Computed values

Formula, Symmetry, Method, Result, lab value
CsCl-type NH4Cl, #215, r2SCAN+D4, isotropic shear modulus 15.1 GPa; isotropic modulus of elasticity E 38.3 GPa; Poisson's ratio (polycrystalline average) 0.269; elastic constant C11 48.8 GPa; elastic constant C12 17.1 GPa; elastic constant C13 17.1 GPa, -
SrSeO4, #14, vdW-DF2, formation energy from the elements -1.81 eV per atom, formation enthalpy -1156 kJ/mol (monoclinic)
Ca4Al6WO16, #217, revPBE, a 9.524 Å, a = 9.29 Å (diffraction)
orthorhombic I, -, rev-vdW-DF2, vL 2.30 km s⁻¹; transverse acoustic velocity 1.37 km s⁻¹; θ_Debye 117 K, "Debye temperature 106 K (calorimetric, heat capacity Debye fit)"